GeO4Si (Ima2, No. 46) by PBE → volume 21 Å³/atom
Hf3O8Zr (P-42m, No. 111) by PBEsol → volume 11 Å³/atom
β-quartz O2Si, (0001) in-plane biaxial strain of -2% by PBEsol → volume 14 Å³/atom; vs measured: unstrained O2Si (P6222): volume 13.23 Å³/atom (diffraction)
β-N4Sn3, (0001) in-plane biaxial strain of +1% by PET-MAD-S 1.6 (machine-learned potential) → volume 17 Å³/atom
Al6EuRu4Sr (P6/mmm, No. 191) by MACE-MPA-0 (machine-learned potential) → volume 18 Å³/atom
Ge7Si (Amm2, No. 38) by r2SCAN → volume 22 Å³/atom
AlFe (Pm-3m, No. 221) by PBEsol → volume 12 Å³/atom; vs measured: volume 12.32 Å³/atom (diffraction)
Se3W (P-421m, No. 113) by r2SCAN+D3(BJ) → volume 36 Å³/atom